Calculated properties

- GaNiSc in Imma, orthorhombic: HSE06 average volume per atom 15.2 Å³/atom
- BiIn4 in P-3m1, trigonal: rSCAN (remark: doubtful: it includes the strain energy of another functional's geometry) formation energy 0.05 eV per atom
- LaYCd6 in P4/nmm, 2 + 2 superlattice: HSE06 computed bandgap energy 0.00 eV
- TiBr2I2 in Cmmm: MS-B86bl (remark: doubtful: it includes the strain energy of another functional's geometry) formation energy -0.87 eV per atom
- Cu3NiPd2Pt2 in P4mm, tetragonal, superlattice with a 1 + 1 repeat: mBEEF computed bandgap energy 0.00 eV
- HfSSe, 2D sheet, parallel-stacked bilayer, Se on top of S: PET-OMat-S+D3(BJ) (machine-learned potential) binding energy per unit area between the two layers 0.246 J/m^2
- FePt2V in P4/mmm, tetragonal: PBEsol (remark: doubtful) unit-cell parameter a 3.780 Å, unit-cell parameter c 3.786 Å, theoretical density 15.25 g cm⁻³, average nearest-neighbor distance ⟨d_NN⟩ 2.673 Å, average bond length from Pt to its 12 closest atoms 2.674 Å
- AlCa2Pt2 in Immm, orthorhombic: r²SCAN average volume per atom 21.3 Å³/atom
- hcp Ag in P63/mmc, hexagonal: EAM (force field) average volume per atom 17.2 Å³/atom [measured: volume 17.81 Å³/atom (diffraction)]
- InSeS in C2/m: PET-MAD-S 1.6 (machine-learned potential) formation energy -0.61 eV per atom
- Cu2InNi2Y in Imm2, orthorhombic, superlattice with a 1 + 1 repeat: r²SCAN density of electronic states g(E) within roughly 0.4 eV on either side of the Fermi level 0.598 states/eV per atom
- AsTe2Y3 in P-3m1, trigonal: MACE-MPA-0 (machine-learned potential) average volume per atom 27.7 Å³/atom
- GaSn2Y2 in Immm, orthorhombic: PET-OMat-S (machine-learned potential) average volume per atom 25.8 Å³/atom
- SSb2Se2, 2D sheet, 2L, parallel orientation, Se eclipsing Se: rev-vdW-DF2 computed bandgap energy 0.41 eV
- AlGa2Ir2LaY in Cm, monoclinic, superlattice with a 2 + 2 repeat: PBEsol formation energy -0.76 eV per atom
- Ir2Rh2Y3Zr in P4mm, tetragonal, superlattice with a 2 + 2 repeat: PBEsol density of electronic states g(E) within roughly 0.4 eV on either side of the Fermi level 0.533 states/eV per atom